## GeSi₁₃ (R3m, No. 160)
PBEsol results
stiffness matrix element C13: 43.21 GPa
stiffness matrix element C33: 189.2 GPa
stiffness matrix element C44: 55.20 GPa
Poisson's ratio from the Hill-averaged bulk and shear moduli: 0.229
Vickers hardness (empirical model): 9.194 GPa
speed of sound (longitudinal, polycrystalline): 8.212 km s⁻¹

## Ba2CuNiO4 (C2/m), -2% biaxial strain in the (001) plane
HSE06 results
remark: without LO-TO splitting
top zone-centre optical mode: 593 1/cm

## Cs₂O (Fm3̄m, No. 225), at the lattice parameters of Rb₂O
HSE06 results
calculated lowest direct bandgap: 3.022 eV
measured: unstrained Cs2O (R-3m): smallest direct gap 2.2 eV (powder, 4.2 K, optical absorption)

## In₆As₅Sb (P4̄m2, No. 115)
WC results
calculated electronic band gap: 0.0 eV

## Mo (Fddd)
r2SCAN+SOC results
volume per atom: 16 Å³/atom
measured: Mo (Im-3m): volume 15.58 Å³/atom (diffraction)

## MgV₂O₆ (C2/m, No. 12), under biaxial strain of +0.8% in the (001) plane
PBEsol results
remark: doubtful: this method may have relaxed the cell to another structure than the given one
strain energy per atom: 0.254 meV atom⁻¹
mean in-plane stress σ_∥ (positive = tensile): 0.401 GPa

## Mg₂BeP₂ (P3m1, No. 156)
PBEsol results
stiffness matrix element C44: 19.40 GPa
Poisson's ratio from the Hill-averaged bulk and shear moduli: 0.327
speed of sound (longitudinal, polycrystalline): 6.731 km s⁻¹
polycrystalline shear wave velocity: 3.413 km s⁻¹
Debye temperature Θ_D from the average sound velocity: 439.0 K

## Mn₂CoSn (F4̄3m, No. 216)
PBEsol results
remark: doubtful; without LO-TO splitting
top zone-centre optical mode: 245 1/cm

## CrB-type YGe (Cmcm), -1.2% uniaxial strain along [100]
PET-OMat-S (machine-learned potential) results
strain energy per atom: 1.054 meV atom⁻¹
uniaxial stress (tension positive): -1.236 GPa

## Cu2HgPbTe4 (I-42m)
r2SCAN+SOC results
remark: doubtful: it includes the strain energy of another functional's geometry
heat of formation: -0.2 eV/atom

## ordered Sr₀.₅Ca₀.₅O (P4̄m2, No. 115)
r2SCAN results
volume per atom: 20 Å³/atom

## Cd₂GaAl₂ (P2/m, No. 10)
HSE06 results
density of states N(E) averaged over approximately E_F ± 0.2 eV: 0.377 states/eV per atom